Simulation summary

When Sr2HfSnO6 [No. 123] is calculated with DFT (PBEsol), the volume per atom is 13.6 Å³ per atom.
We ran DFT (PBE) on Mg2Mn4S5Se [P3m1] and found that its volume per atom is 23.2 Å³ per atom.
We ran DFT (PBEsol) on VPtNi2Si4 [No. 6] and found that its volume per atom is 13.6 Å³ per atom.
When Sc3TaO7 [C2221] (+1% biaxial strain in the (001) plane) is calculated with DFT (PBE), the volume per atom is 12.1 Å³ per atom.
When HfCo5NiGe6 [No. 35] is calculated with SevenNet-l3i5 (machine-learned potential), the volume per atom is 13.3 Å³ per atom.
When Cr2SO9 [Cmmm] is calculated with DFT (PBE), the volume per atom is 11.9 Å³ per atom.
When CoTiNi2Ge4 [No. 6] is calculated with PET-OMat-S (machine-learned potential), the volume per atom is 14.6 Å³ per atom.
We ran DFT (PBE) on PbF2 [Fm-3m] and found that its volume per atom is 17.9 Å³ per atom. Experiment gives PbF2 (Fm-3m) a volume of 17.38 Å³/atom (diffraction).